Formula  Space group  Case  Method  Remark  Calculated band gap [eV]  observed
GaIn15Te8Se16  Cm  -  HSEsol  -  2.19  -
Cu3Sc2  Cmcm  -  r2SCAN meta-GGA  -  0.00  -
Ba5B3O9F  Pnma  -  r2SCAN meta-GGA  -  4.63  optical gap 5.3 eV (orthorhombic, Sr5(BO3)3F type, single crystal, 300 K, optical absorption)
Te2Se  P63mc  -  rev-vdW-DF2  -  0.27  -
BaCu3Se3  C2/m  -  HSE06 hybrid DFT  -  0.00  -
Sn15PbS32  R-3m  -  r²SCANh  -  1.63  -
SnBi4Te7  P-3m1  -  HSE06+D3  -  0.59  -
wurtz-stannite CdAg2GeS4  -  -  DD-r²SCANH with spin-orbit coupling  -  2.07  CdAg2GeS4 (orthorhombic): band gap 2.32 eV
Hg2MgSe3  Imm2  -  HSE06 hybrid DFT  -  0.93  -
In5As3Se3  Pmm2  -  DD-RSH-CAM with spin-orbit coupling  -  1.03  -
stannite SnBeCu2S4  -  -  DD-RSH-CAM with spin-orbit coupling  -  1.53  -
BaZrAs2O8  C2/m  -  HSE06 hybrid DFT  -  5.74  -
SnCsS3  P-1  start: r²SCAN  GW (G₀W₀@r²SCAN)  -  3.25  band gap 2.44 eV (triclinic)
Cd2RuTm2  I4/mmm  -  r2SCAN meta-GGA  4f levels left out  0.00  -
HfXe15N16H16O48F32  Cm  -  r²SCAN+D4  -  1.39  -
MgNd2Se4  Fd-3m  -  HSE06 hybrid DFT  4f levels left out  1.83  -
Be16Zn15PbSe32  I-4  -  HSEsol  -  2.18  -
BiSb3Te6  R-3m  -  evGW0  -  0.58  BiSb3Te6 (alloy, R-3m): band gap 0.17 eV (FTIR absorption edge)
cubic perovskite SrGeO3  -  -  an optimally tuned hybrid with spin-orbit coupling  -  2.82  band gap 2.7 eV (cubic perovskite)
pseudobrookite TiFe2O5  -  -  r2SCAN meta-GGA  -  1.67  band gap 2.2 eV (n-type)
BiLaO3  R3c  -  G0W0 with spin-orbit coupling  -  4.32  -
alpha-VSr2O4  I4/mmm  -  r2SCAN meta-GGA  -  0.00  VSr2O4 (I4/mmm): band gap 0.2 eV (film, optical conductivity)
Ca2TiO4  I4/mmm  -  an optimally tuned hybrid  -  3.98  -
Al8In3CoSb12  P1  -  HSE06 hybrid DFT  -  0.00  -